{"formula": "ScInNb2S4Se4", "sg": "Cm", "case": "sheet, 2 layers", "xc": "PBE+D3(BJ)", "energy of cleavage [J/m^2]": 0.46}
{"formula": "orthorhombic NiGe(1 0 0)", "sg": "Pnma, #62", "case": "10.5 Å film", "xc": "DFT (LDA)", "average nearest-neighbour interatomic distance [Å]": 2.315, "height difference between the highest and lowest nuclei in the film [Å]": 9.705, "separation of the closest pair of atoms [Å]": 2.279}
{"formula": "Lu2Si2O7", "sg": "C2/m", "xc": "PW91", "remark": "doubtful: it includes the strain energy of another functional's geometry", "formation energy from the elements [eV per atom]": -3.19}
{"formula": "3R-TaS2", "sg": "R3m, #160", "xc": "PBE+D3(BJ)", "cell volume per atom [Å^3/atom]": 18.7, "expt.": "TaS2 (Fmm2): volume 35.06 Å³/atom (diffraction)"}
{"formula": "CoNiCuAl3", "sg": "Amm2", "case": "(010) surface, 6.1 Å film", "xc": "DFT-PBEsol", "calculated VBM–CBM gap [eV]": 0.00}
{"formula": "HgSbTe2", "sg": "P-6m2", "case": "(11-20) surface, 5.2 Å film", "xc": "DFT (LDA)", "electron work function [eV]": 4.27}
{"formula": "IrNiSi2(1 0 0)", "sg": "Pmn2_1, #31", "case": "3.5 Å film", "xc": "DFT (LDA)", "specific surface energy [J/m^2]": 2.40}
{"formula": "Bi2Te3-type In2Te3", "sg": "R-3m", "xc": "PBE+D3", "N(E) within ~0.4 eV of EF [states/eV per atom]": 0.338}